First-principles data

Compound  Space group  System  expt.  Theory  Remark  Result
ZnRh2In  Fm-3m  -  -  LDA  -  min. optical phonon freq. at Γ (imag. as negative) 175.2 cm⁻¹
Cr2SiMoC4  P3m1  -  -  PBEsol  -  V/N 11.0 Å^3/atom
Mg2ZnO3  I4/mmm  -1.6% uniaxial strain along [001]  -  rigid-ion Morse (force field)  -  energy difference ΔE with respect to the unstrained lattice 1.970 meV/atom; axial stress under uniaxial loading (tensile positive) -4.349 GPa
ZnHfO3  R3c  +0.75% [1-100] uniaxial strain  -  r2SCAN  without LO-TO splitting  highest phonon wavenumber at q = 0 (without LO–TO splitting) 756 cm⁻¹
B4N3P  Pm  -  -  PBEsol  without LO-TO splitting  highest phonon wavenumber at q = 0 (without LO–TO splitting) 1078 cm⁻¹
Ca2SnSe2S2  Pbam  -  -  LDA  -  Voigt–Reuss–Hill shear modulus 32.15 GPa; aggregate Young's modulus Y (VRH) 81.40 GPa; frequency of the highest optical mode at Γ in the computed cell 291.8 cm⁻¹; Hill-averaged Poisson ratio 0.266; vL (polycrystal) 4.846 km/s; S-wave velocity of the polycrystalline material 2.736 km/s
SnCl3  C2/m  -  -  LDA  -  V/N 30.3 Å^3/atom
luzonite-type In0.25Ga0.75N  -  -1% [110] uniaxial strain  In0.25Ga0.75N (alloy, wurtzite, P63mc): band gap 2.71 eV (film, spectroscopic ellipsometry)  CAM-B3LYP  -  calculated Eg (direct) 5.040 eV
Hg4Zn4S7Se  P3m1  -  -  PET-OMat-S (machine-learned potential)  -  formation enthalpy -0.43 eV atom⁻¹
InAl7N5AsP2  Pm  +2% uniaxial strain along [010], other dimensions held  -  GW (G0W0@HSE06)  -  calculated Eg (direct) 1.124 eV
Sb2Se2Te  R-3m  -2% uniaxial strain along [0001]  -  r2SCANh  -  calculated band gap Eg 0.57 eV
L12 Ag3In  -  -1% [111] uniaxial strain  -  BEEF-vdW  -  DOS within ~0.2 eV of EF 0.323 states/eV per atom; average Fermi velocity 11.75 10⁵ m/s
CuAsS2  Pnma  -  -  mBEEF  doubtful: it includes the strain energy of another functional's geometry  formation enthalpy -0.17 eV atom⁻¹
NbMo2Al9  Fmmm  -  -  HSE06  -  min. optical phonon freq. at Γ (imag. as negative) -132.2 cm⁻¹
CaZn3S4  Amm2  -  -  r2SCAN-L  -  electron band mass 0.20 m₀
ordered W0.5Mo0.5  P4_2/mmc  -  -  PBEsol  -  DOS within ~0.2 eV of EF 0.497 states/eV per atom
antiperovskite tetramanganese nitride  Pm-3m  -  ordered moment 0.9 μB (for Mn, face-centre Mn site, antiparallel to corner Mn)  r2SCAN  -  DOS within ~0.4 eV of EF 0.791 states/eV per atom; electron spin polarization in an energy window around EF -50.12 %; max. atomic spin moment ms 3.970 μ_B
ordered Mg0.25Zn0.75O  I-42m  +1% [100] uniaxial strain  Mg0.25Zn0.75O (alloy, wurtzite, P63mc): band gap 3.8 eV (film, 300 K, optical absorption)  r2SCAN  -  calculated band gap Eg 1.82 eV
LiScTe2  P-3m1  -  -  r2SCAN  -  min. optical phonon freq. at Γ (imag. as negative) 95.50 cm⁻¹
Ca6AgAuGa4  I4/mmm  -  -  PET-OMat-S (machine-learned potential)  -  V/N 24.8 Å^3/atom
CoZn2Al6  P-62m  -  -  LDA  -  V/N 14.5 Å^3/atom
Sc4As3Se  Cmmm  -  -  HSE06  -  formation enthalpy -1.70 eV atom⁻¹
SrAgSCl  P4/nmm  -  -  PBEsol  -  electron band mass 0.27 m₀
ZrSn2S3Se3  P3m1  +0.5% equibiaxial strain in (0001)  -  PET-OMat-S+D3(BJ) (machine-learned potential)  -  V/N 24.2 Å^3/atom
Hf2Au3Cu  P4mm  -  -  PBEsol  -  ρλ along the c-axis 46.81 10⁻¹⁶ Ω m²
Li7TaO6  R3  -2.4% [0001] uniaxial strain  -  r2SCAN50+SOC  -  calculated band gap Eg 9.45 eV
LuVS4  C2/c  using the LuNbS4 cell parameters  -  PBEsol  -  min. optical phonon freq. at Γ (imag. as negative) 26.44 cm⁻¹
CaScPt2Zn  I-4m2  -  -  BEEF-vdW  -  V/N 21.0 Å^3/atom
Rb2LuGaBr3Cl3  P1  -  -  DSH+SOC  -  calculated band gap Eg 5.54 eV
AgCu2AuSn2  I4mm  -  -  PBEsol  -  V/N 17.8 Å^3/atom
LuNbN2  P6_3/mmc  -  -  r2SCAN  -  lattice parameter along the a axis 3.145 Å; c lattice constant 10.88 Å; density ρ 10.55 g cm⁻³; average nearest-neighbour interatomic distance 2.258 Å
Mg6AlGe  P4/mmm  -  -  PBEsol  without LO-TO splitting  highest phonon wavenumber at q = 0 (without LO–TO splitting) 275 cm⁻¹